Simulation summary

With DFT-r2SCAN, we obtain for Ba2WO5 (barium tungsten oxide) (Pnma) a net spin moment of 0.00 μ_B/atom.
Experiment gives VC (Fm-3m) a volume of 9.14 Å³/atom (diffraction). With DFT-r2SCAN, we obtain for vanadium(IV) carbide (P6_3/mmc) a volume per atom of 8.9 Å³ per atom.